| crystal | symmetry | case | functional | remark | result | expt. |
|---|---|---|---|---|---|---|
| ZrSi5N8 | F-43m | - | DFT (PBEsol) | - | electron effective mass 0.50 m_0 | - |
| alpha-cesium lead chloride | - | +1.6% (111) biaxial strain | PET-OMat-S (machine-learned potential) | - | atomic volume 38 A^3/atom | unstrained CsPbCl3 (Pm-3m): volume 35.22 Å³/atom (diffraction) |
| Al2AsSb | R3m | +0.75% (0001) biaxial strain | HSE06@PBE | - | calculated bandgap energy 0.9 eV | - |
| In6P5As | C222 | +3% (001) biaxial strain | PBE+D3(BJ) | - | calculated bandgap energy 0.1 eV | - |
| AlVC2 | P3m1 | - | PET-OMat-S (machine-learned potential) | - | atomic volume 11 A^3/atom | - |
| CrAlB3 | Cm | -3% (001) biaxial strain | MACE-MPA-0 (machine-learned potential) | - | strain energy per atom 25.99 meV atom⁻¹; mean in-plane stress (negative in compression) -16.37 GPa | - |
| ZrSnO4 | C2 | +0.5% (001) biaxial strain | HSE06@PBE | - | calculated bandgap energy 4.3 eV | - |
| Zr2MoN3 | Immm | at 12 GPa | WC | - | electronic DOS in a window of about ±0.2 eV centered on the Fermi energy 0.400 states/eV per atom | - |
| TaTe4 (tantalum tetratelluride) | P4/mcc | - | DFT (PBEsol) | without LO-TO splitting | highest Γ-point phonon frequency 183 1/cm | - |
| TiSiS4 | P-4m2 | - | DFT-LDA | - | electron effective mass 1.11 m_0 | - |
| YSc3AlInN6 | Pmm2 | - | SevenNet-l3i5 (machine-learned potential) | - | atomic volume 12 A^3/atom | - |
| CaIn | Pm-3m | - | PET-MAD-S 1.6 (machine-learned potential) | - | atomic volume 28 A^3/atom | - |
| CdMnO2 | R-3m | - | DFT (PBE) | - | a-axis length 3.264 angstrom; lattice parameter c 16.06 angstrom; mass density 6.700 g/cm3; mean nearest-neighbour distance 2.274 angstrom; minimum first-shell distance around O 2.234 angstrom; longest center-to-vertex distance in the O coordination polyhedron 2.395 angstrom | - |
| InSe | - | sheet | PW91+SOC | - | EA 3.7 eV | - |
| Ti4CdSnC2 | P-6m2 | -1.2% (0001) biaxial strain | DFT-LDA | - | electronic DOS in a window of about ±0.2 eV centered on the Fermi energy 0.409 states/eV per atom; strain energy per atom 5.529 meV atom⁻¹; mean in-plane stress (negative in compression) -4.471 GPa | - |
| Ba2AsTaO6 | P4/mmm | on the lattice of Ba2SbTaO6 | DFT (PBE) | - | electronic DOS in a window of about ±0.2 eV centered on the Fermi energy 0.046 states/eV per atom | - |